First-principles data

* TaMo (R-3m), (0001) biaxial strain, ε = +1.5%: PET-OMAD-S (machine-learned potential) strain energy per atom 5.574 meV per atom, average in-plane normal stress (+ tensile, − compressive) 3.736 GPa
* KNa2Mn2O4 (Cmcm): PBE+U ΔE_f -1.70 eV atom⁻¹
* Ge5Si7 (P3m1): GGA-PBE (remark: doubtful: the gap is so narrow that the bands may be inverted) CBM effective mass 0.34 m_0
* IrPt3Si4 (Pm), (010) biaxial strain, ε = -2.4%: GGA-PBE V/N 14.8 A^3/atom
* antiperovskite Sr3PbO (Pm-3m): optB88-vdW V/N 27.5 A^3/atom; vs observed: volume 27.32 Å³/atom (diffraction)
* tetragonal perovskite PbTiO3, (110) biaxial strain, ε = -2.4%: r²SCAN (remark: doubtful) CBM effective mass 0.85 m_0
* nitratine (NaNO3) (R-3c), -1% biaxial strain in the (0001) plane: PET-MAD-S 1.6 (machine-learned potential) lowest zone-center optical phonon frequency (negative if imaginary) 81.93 cm-1
* FeMn2Pt (Pmmm): GGA-PBE (remark: not the ground state; doubtful) DOS within ~0.2 eV of E_F 0.997 states/eV per atom, average Fermi velocity 3.074 10⁵ m/s, spin polarization around the Fermi energy 41.52 %, largest single-site spin moment (m_max) 1.389 Bohr magnetons
* ZnSn3O4 (I4mm), -1% strain applied along the [001] axis: PBE+D3(BJ) strain averaged over the two transverse directions 0.062 %
* Mn2CO (P-6m2): SevenNet-0 (machine-learned potential) lowest zone-center optical phonon frequency (negative if imaginary) -44.59 cm-1
* GeZn5O6 (P3m1): MACE-MPA-0 (machine-learned potential) (remark: without LO-TO splitting) ω_max(Γ) 546 cm-1
* HfVCSi (R3m), at p = 5 GPa: GGA-PBEsol calculated band gap 0.00 eV